Benchmark for PbGeO3 (R-3)

Volume
- calculated, DFT-r2SCAN: 17.15 Å³/atom
- expt.: 17.08 Å³/atom (293 K, diffraction)